DFT results

Task: estimate the HSE06 hybrid DFT result for Sr2ZnSn2OS6 in P-421m.
Answer: enthalpy of formation -1.33 eV per atom

Experiment gives Ni3Ti (P63/mmc) a = 5.11, c = 8.32 Å (DO24).
Q: What does LAK give for D024 Ni$_3$Ti?
A: The unit cell dimension a is 5.138 angstrom and the lattice parameter c is 8.355 angstrom.

In the lab, ZnS2 (Pa-3) shows a band gap of 2.7 eV.
Task: estimate the G0W0@r2SCAN, plus r2SCAN's shift by spin-orbit coupling result for ZnS2 in Pa-3 (on the r2SCAN structure).
Answer: calculated VBM–CBM gap 2.71 eV

Experiment gives BaMnF4 (Cmc21) a = 4.22, b = 15.1, c = 6 Å (255 K, diffraction, on the paper's own axes).
Q: What does LAK give for BaMnF4 in Cmc21?
A: The unit cell dimension a is 4.262 angstrom, the lattice parameter b is 15.011 angstrom and the lattice parameter c is 6.014 angstrom.

Task: estimate the r2SCAN+D4 result for orthorhombic GaLaO$_3$.
Answer: enthalpy of formation -3.03 eV per atom

Task: estimate the r2SCAN+D3 result for double perovskite FeNaCs$_2$Cl$_6$ (remark: in its own antiferromagnetic order).
Answer: magnetization M 0.00 μB per atom

Measurements on Co (P63/mmc) find a = 2.51 Å (hexagonal).
Task: estimate the r2SCAN+D3 result for hcp Co in P6$_3$/mmc.
Answer: unit cell dimension a 2.461 angstrom and lattice parameter c 3.998 angstrom

Experimentally, Si (Fd-3m) has a zone-centre TO phonon of 520.7 cm⁻¹ (substrate Raman peak) and a zone-centre LO phonon of 525.6 cm⁻¹.
Task: estimate the r2SCAN+D3 result for diamond cubic Si in Fd$\bar{3}$m.
Answer: TO phonon frequency at Γ 524 cm^-1 and ω$_{LO}$(q → 0) 524 cm^-1

Task: estimate the HSE06 hybrid DFT result for trigonal Cd$_2$SrSb$_2$ in P$\bar{3}$m1.
Answer: calculated smallest direct gap 0.63 eV

Experimentally, Bi2S3 (Pnma) has a bulk modulus of 36.6 GPa.
Q: What does PBEsol, Reuss's bound, as under hydrostatic pressure give for bismuthinite (Bi$_2$S$_3$) in Pnma?
A: The K$_0$ is 36 GPa.

In the lab, NbC (Fm-3m) shows a zone-centre TO phonon of 17 THz (zone-centre optical mode, TO and LO not distinguished).
Q: What does PBE+D3 give for rock-salt NbC in Fm-3m?
A: The TO phonon frequency at Γ is 542 cm^-1.

Experimentally, BaH2 (Pnma) has a = 6.782, b = 4.16, c = 7.843 Å (orthorhombic cotunnite-type, 298 K, Pnma setting, neutron powder diffraction, on the paper's own axes).
Task: estimate the r2SCAN+D3 result for BaH2 in Pnma.
Answer: unit cell dimension a 6.747 angstrom, lattice parameter b 4.131 angstrom and lattice parameter c 7.821 angstrom

As measured, LiB3O5 (Pna21) has a volume of 8.95 Å³/atom (223 K, diffraction).
Q: What does PET-OMATPES (a learned potential that was trained on r2SCAN), at its own relaxed structure and not DFT's give for LBO (LiB$_3$O$_5$)?
A: The average volume per atom is 8.8 A^3/atom.

Q: What does SCAN give for AlTi$_2$C MAX phase?
A: The enthalpy of formation is -0.80 eV per atom.

In the lab, InLiS2 (Pna21) shows a band gap of 3.6 eV.
Q: What does LC-ωPBE give for orthorhombic InLiS$_2$ (based on the r2SCAN crystal structure)?
A: The calculated VBM–CBM gap is 8.26 eV.

Q: What does PBE0 give for pyrochlore Zr$_2$Nd$_2$O$_7$ (remark: the highest polar mode's)?
A: The TO phonon frequency at Γ is 503 cm^-1.

Measurements on IrS2 (Pnma) find a volume of 16.54 Å³/atom (diffraction).
Q: What does DFT-LDA give for orthorhombic IrS$_2$ in Pnma?
A: The average volume per atom is 16.2 A^3/atom.

Measurements on FeF2 (P42/mnm) find an ordered moment of 4.05 μB (rutile, powder, for Fe, neutron diffraction).
Task: estimate the DFT (PBE) result for rutile FeF2 in P42/mnm.
Answer: spin magnetic moment of Fe 3.31 Bohr magnetons

Measurements on WMgO4 (P2/c) find a static permittivity of 18 (298 K, eps11 component, 5-500 kHz).
Task: estimate the r2SCAN0 result for wolframite-type WMgO$_4$ in P2/c.
Answer: ε(0) 12.7

Task: estimate the HSE06 hybrid DFT result for scheelite-type MoSrO$_4$.
Answer: highest phonon frequency as q → 0 including the nonanalytic term 942 cm^-1

Measurements on GaF3 (R-3c) find a volume of 11.77 Å³/atom (293 K, diffraction).
Q: What does rVV10 give for rhombohedral GaF$_3$ in R$\bar{3}$c?
A: The average volume per atom is 11.8 A^3/atom.

Experiment gives Tl2SeO4 (Pnma) a formation enthalpy of -635.8 kJ/mol (298.15 K, solubility measurements).
Task: estimate the RPBE result for beta-K2SO4-type Tl$_2$SeO$_4$ (remark: it relaxed far from the starting structure).
Answer: enthalpy of formation -0.78 eV per atom

Experimentally, CuSbS2 (Pnma) has a = 6.018, b = 3.796, c = 14.495 Å (diffraction, on the paper's own axes).
Task: estimate the rVV10 result for chalcostibite CuSbS$_2$.
Answer: unit cell dimension a 6.180 angstrom, lattice parameter b 3.859 angstrom and lattice parameter c 14.663 angstrom

Task: estimate the r2SCANh result for TmFeO3 in Pnma.
Answer: enthalpy of formation -2.95 eV per atom

Q: What does vdW-DF2 give for inverse spinel NiFe2O4 in Imma?
A: The unit cell dimension a is 6.010 angstrom, the lattice parameter b is 6.040 angstrom and the lattice parameter c is 8.463 angstrom.

Task: estimate the r2SCAN+rVV10 result for orthorhombic Nb$_6$K$_4$O$_{17}$ in Pna2$_1$ (remark: without LO-TO splitting).
Answer: highest optical phonon frequency at Γ 924 cm^-1

When Nb2MgO6 (Pbcn) is measured, the volume is 11.31 Å³/atom (diffraction).
Task: estimate the r2SCAN0 result for orthorhombic Nb$_2$MgO$_6$ in Pbcn.
Answer: average volume per atom 11.1 A^3/atom

In the lab, Ta (Im-3m) shows a bulk modulus of 196.3 GPa (bcc, polycrystal, 298 K).
Q: What does r2SCANh give for bcc Ta?
A: The K$_0$ is 207 GPa.

In experiments on InLi (Fd-3m), the volume is 19.53 Å³/atom (diffraction).
Q: What does r2SCAN meta-GGA give for NaTl-type InLi?
A: The average volume per atom is 19.9 A^3/atom.

Q: What does HSE06+D3 give for tetragonal Ag$_5$CsTe$_3$ in P4$_2$/mnm?
A: The enthalpy of formation is -0.37 eV per atom.

Experimentally, MnEuO3 (Pnma) has a volume of 11.67 Å³/atom (diffraction).
Q: What does HSE06 hybrid DFT give for perovskite MnEuO$_3$?
A: The average volume per atom is 11.7 A^3/atom.

Experiment gives AgIO3 (Pca21) a volume of 15.94 Å³/atom (diffraction).
Q: What does PBE0 give for orthorhombic AgIO$_3$ in Pca2$_1$?
A: The average volume per atom is 16.4 A^3/atom.